PBE predicts that TiNbN2 (P4/mmm) has an electronic density of states near the Fermi level (within about 0.2 eV) of 0.485 states/eV per atom, an average Fermi velocity of 7.389 10⁵ m/s and a total energy with respect to the P2/m structure of 13.47 meV/atom. PW91+SOC gives MgCuBiBr (P4/mmm) an electronic density of states near the Fermi level (within about 0.2 eV) of 0.459 states/eV per atom and an average Fermi velocity of 4.512 10⁵ m/s. rigid-ion Morse (force field) gives SnO2 (tin dioxide) (P6_422) a volume of 24.0 A^3/atom. Experimentally, SnO2 (P42/mnm) has a volume of 11.92 Å³/atom (diffraction). PBEsol gives rock-salt hafnium carbide (ε_[001] = +1%, uniaxial) a theoretical density of 12.78 g/cm³, an average nearest-neighbor distance of 2.305 Å, a minimum distance from Hf to its nearest neighbors of 2.305 Å, a maximum first-shell bond length around hafnium of 2.331 Å and an average lateral strain of -0.161 %. When unstrained HfC (fcc, Fm-3m) is measured, the density is 12.67 g/cm³. LDA predicts that WMoN2 (P6_3/mmc) (remark: without LO-TO splitting) has a highest phonon wavenumber at q = 0 (without LO–TO splitting) of 600 cm^-1. r2SCAN gives L12 Pd3Fe (Pm-3m) a volume of 14.4 A^3/atom. PBEsol predicts that KAgTe (P4/nmm) (+0.5% uniaxial strain along [100]) has a computed band gap of 0.72 eV. PBEsol predicts that Cs2S3 (dicesium trisulfide) (Cmc2_1) has a static k value of 7.6.